First-principles data

Formula & Space group & System & Functional & Remark & Result & expt. \\
\hline
SbInSe2Te & R3m & - & r2SCAN+D3(BJ) & - & calculated lowest direct bandgap 0.387 eV & - \\
rock salt ZnTe & Fm$\bar{3}$m, No. 225 & - & GGA-PBEsol & - & theoretical density 7.067 g/cm3; average nearest-neighbour interatomic distance 2.830 angstrom; cell length a 5.661 angstrom; average Zn-site bond length (6 nearest neighbors) 2.830 angstrom & ZnTe (cubic, F-43m): density = 5.67 g/cm³ (single crystal) \\
MgZn3O4 & Pm & +1.5% shear strain between [100] and [001] & PET-MAD-S 1.6 (machine-learned potential) & - & E(ε) − E(0) 0.445 meV/atom; τ$_{shear}$ 0.699 GPa & - \\
Ga1 In1 P2 & Cm, No. 8 & - & GFN1-xTB (tight binding) & - & cell volume per atom 24 Å^3/atom & - \\
S1 Se3 Sn2 & P$\bar{3}$m1, No. 164 & at p = 1 GPa & HSE06@PBE & doubtful: the k-points may have missed a band edge, or a crossing of bands & calculated band gap 1.3 eV & - \\
Ga1 In1 S1 Se1 & - & isolated sheet, -0.5% in-plane biaxial strain & LDA & doubtful & IP 5.8 eV & - \\
Ag1 Cu3 O2 & R$\bar{3}$m, No. 166 & at p = 4 GPa & GGA-PBE & - & calculated band gap 0.7 eV & - \\
TiSi2-type RuAl$_2$ & - & - & r²SCAN & - & largest Ru–ligand distance in the first coordination shell 2.718 angstrom & - \\
Al5 As6 In2 P1 & Cm, No. 8 & - & r²SCAN & - & d$_{min}$(In–first shell) 2.599 angstrom; largest In–ligand distance in the first coordination shell 2.633 angstrom & - \\
Ga1 In1 Sb2 & P3m1, No. 156 & under biaxial strain of -3% in the (0001) plane & r2SCAN+rVV10 & - & calculated band gap 0.0 eV & unstrained Ga0.5In0.5Sb (alloy, F-43m): band gap = 0.34 eV \\
Al4 As1 P2 Sb1 & Cm, No. 8 & - & GGA-PBE & - & cell volume per atom 24 Å^3/atom & - \\
C2 Si1 Ti1 & P3m1, No. 156 & under biaxial strain of -0.8% in the (11$\bar{2}$0) plane & LDA & - & E(ε) − E(0) 1.402 meV/atom; half-trace of the in-plane stress tensor (compression negative) -2.394 GPa & - \\
AuBe5-type ZrNi$_5$ & F$\bar{4}$3m, No. 216 & - & GGA-PBEsol & - & density of electronic states g(E) within roughly 0.2 eV on either side of the Fermi level 1.145 states/eV per atom; spin polarisation near the Fermi level -13.50 %; largest atomic spin magnetic moment 0.172 Bohr magnetons & - \\
B1 N1 & - & isolated sheet & PBEsol+D3(BJ) & - & electron affinity 1.2 eV & - \\
BiTeCl & P63mc & +1.6% biaxial strain in the (0001) plane & r2SCAN+D3(BJ) & - & calculated band gap 1.3 eV & BiTeCl (P63mc): band gap = 0.77 eV (an absorption edge that doping may raise slightly, at 5 K, by infrared transmission, on thin flakes) \\
Cd5 Mg1 S3 Se3 & P3m1, No. 156 & under biaxial strain of -1% in the (0001) plane & GGA-PBE & - & cell volume per atom 27 Å^3/atom & - \\
gamma-TiCu & P4/nmm, No. 129 & under biaxial strain of +0.75% in the (110) plane & PET-OMat-S (machine-learned potential) & - & E(ε) − E(0) 1.133 meV/atom; half-trace of the in-plane stress tensor (compression negative) 1.684 GPa & - \\
Co3 Ir1 Si4 & R3, No. 146 & - & GFN1-xTB (tight binding) & - & cell volume per atom 12 Å^3/atom & - \\
As1 Fe1 Mn1 & P4/nmm, No. 129 & +3% [110] uniaxial strain & LAK & - & total magnetic moment per atom 0.0 μ_B/atom & - \\
CuAu-ordered Ga2PAs & P-4m2 & - & GGA-PBEsol & - & cell volume per atom 22 Å^3/atom & - \\
hexagonal InGaO3 & P63/mmc & -3% biaxial strain in the (11-20) plane & LDA & - & cell volume per atom 11 Å^3/atom & unstrained InGaO3 (P63/mmc): volume = 11.42 Å³/atom (diffraction) \\
Au2 Co1 Sn1 & Fm$\bar{3}$m, No. 225 & - & rSCAN & - & calculated band gap 0.0 eV & - \\
Ag1 Al1 S2 & Pm, No. 6 & - & PET-MAD-S 1.6 (machine-learned potential) & - & enthalpy of formation -0.4 eV/atom & - \\
Ge2 N2 O1 & Cc, No. 9 & +1% [010] uniaxial strain & optB86b-vdW & - & calculated band gap 2.5 eV & - \\
Bi2 Sb1 Se3 & P3m1, No. 156 & with the lattice vectors of Bi$_2$SbTe$_3$ & TPSS & - & density of electronic states g(E) within roughly 0.4 eV on either side of the Fermi level 0.138 states/eV per atom & - \\
cubic perovskite CaZrO$_3$ & - & - & SevenNet-l3i5+D3(BJ) (machine-learned potential) & - & enthalpy of formation -3.1 eV/atom & CaZrO3 (Pnma): formation enthalpy = -3.6625 eV/atom (298 K) \\
FeNiO2 & C2/m & +2% biaxial strain in the (100) plane & GGA-PBE & - & total magnetic moment per atom 0.0 μ_B/atom & - \\
spinel HgAl$_2$S$_4$ & - & - & LDA & without LO-TO splitting & maximum zone-center phonon frequency (no LO-TO splitting) 455 cm^-1 & - \\
Al3 In1 & I4/mmm, No. 139 & under biaxial strain of -2% in the (001) plane & GGA-PBEsol & doubtful: the k-mesh, or the interpolation on it, may be too coarse & cell volume per atom 19 Å^3/atom & - \\
perovskite BaZrS3 & Pnma & - & GGA-PBEsol & - & calculated band gap 0.6 eV & band gap = 1.78 eV (powder, diffuse reflectance) \\
Cd1 Mn2 O3 & C2/m, No. 12 & ferromagnetic order & LDA & - & total magnetic moment per atom 1.7 μ_B/atom & - \\
C2 Si1 Zr1 & P6$_3$mc, No. 186 & under biaxial strain of +2.4% in the (0001) plane & GGA-PBEsol & - & conduction-band effective mass 0.51 mₑ & - \\